When monoclinic Ni3Cd3Te4 (nickel cadmium telluride) [Pm] (biaxially strained by -1.6% in the (010) plane) is calculated with PBEsol, the V/N is 22 Å3/atom. When rhombohedral Sc2GaAlO6 (scandium gallium aluminum oxide) [R3] (biaxially strained by -3% in the (0001) plane) is calculated with PBEsol, the V/N is 10 Å3/atom. Measurements on CrSe (P63/mmc) find a volume of 17.97 Å³/atom (diffraction). We ran PET-OMat-S (machine-learned potential) on wurtzite CrSe and found that its V/N is 25 Å3/atom. We ran PBE on tetragonal EuSrO2 (europium strontium oxide) [P4/mmm] and found that its V/N is 17 Å3/atom. We ran MACE-MPA-0 (machine-learned potential) on Mg2CdZnO4 [P4mm] (P4mm order with 29% unlike pairs) and found that its V/N is 11 Å3/atom. We ran Tersoff (force field) on Ge5Si9 [R3m] and found that its V/N is 21 Å3/atom. As measured, unstrained InAs (F-43m) has a volume of 27.79 Å³/atom (diffraction). We ran r²SCAN+D3(BJ) on zinc-blende InAs [F-43m] (+2.4% biaxial strain in the (111) plane) and found that its V/N is 29 Å3/atom. We ran WC on tetragonal Ru2PtAgAl intermetallic [I4mm] (+1.5% strain applied along the [110] axis) and found that its V/N is 15 Å3/atom.